Simulation summary

| Formula | Space group | Case | Functional | Remark | Result | experiment |
|---|---|---|---|---|---|---|
| cubic Pd7Au | Fm-3m, no. 225 | - | EAM (force field) | - | bulk modulus 187 GPa | - |
| tetragonal YCoRuGe2 | I-4m2, no. 119 | (100) slab, 6.1 Å film | r2SCAN | doubtful: it includes the strain energy of another functional's geometry | surface energy 2.03 J/m2 | - |
| monoclinic Hf2TiNi2 | C2/m, no. 12 | Al_Ni, 1 in 14 | r2SCAN | - | lattice constant a 6.620 Å; lattice constant b 8.609 Å; lattice constant c 3.379 Å; mean distance from the doped site to its 7 nearest neighbours 2.714 Å; change in volume per atom 1.206 % | - |
| trigonal In2Ga2P3As | P3m1, no. 156 | (11-20) slab, 8.0 Å film | HISS | doubtful: it includes the strain energy of another functional's geometry | surface energy 0.59 J/m2 | - |
| orthorhombic Ag3SeF2 | Immm, no. 71 | He_i[0], 30-atom cell | PBEsol | - | largest shift of a host atom 0.836 Å | - |
| tetragonal ScPd5Si | P4/mmm, no. 123 | In_Si, 1 in 4 | r2SCAN | - | substitution energy 1.90 eV | - |
| tetragonal Cd4OF6 | P42/nmc, no. 137 | H_F (site 1 of 2), 1 in 24 | HSE06 | - | substitution energy 3.99 eV | - |
| tetragonal magnesium acetylide (MgC2) | P42/mnm, no. 136 | Te_Mg, 1 in 8 | r2SCAN+rVV10 | doubtful: it includes the strain energy of another functional's geometry | substitution energy 5.56 eV | - |
| InGa2Te3 | Cm | - | r2SCAN+D3(BJ) | - | mean spacing of the layers 7.619 Å | - |
| orthorhombic InGa3P2As2 | Pmm2, no. 25 | Pb_In (next to 2 As and 2 P), 1 in 4 | HSE06 | doubtful: it includes the strain energy of another functional's geometry | substitution energy 1.93 eV | - |
| orthorhombic BaAu2GaSi | Cmme, no. 67 | Ag_Au (4-fold site), 1 in 12 | r2SCAN+rVV10 | - | substitution energy 0.48 eV | - |
| Na2TlFeO4 | P2/m | - | MVS | - | calculated widest gap near the Fermi level 1.598 eV; calculated gap between filled and empty levels 1.598 eV | - |
| hcp Ni | P63/mmc | - | vdW-DF2 | - | volume 11.8 Å³/atom | Ni (Fm-3m): volume = 10.94 Å³/atom (293 K, diffraction) |
| tetragonal BaPtPdIn2 | P4/nmm, no. 129 | V_In[0] (4-fold site), 30-atom cell | PBEsol | - | density of states within about 0.4 eV of the Fermi level 0.530 states/eV per atom | - |
| orthorhombic CrAsTe | Pca21, no. 29 | (100) slab, 6.3 Å film | r2SCAN | - | largest spin moment on one atom 3.243 μB | - |
| IrSi | P21/c | (010) surface, 11.4 Å film | SevenNet-l3i5 (machine-learned potential) | - | surface energy 1.34 J/m2 | - |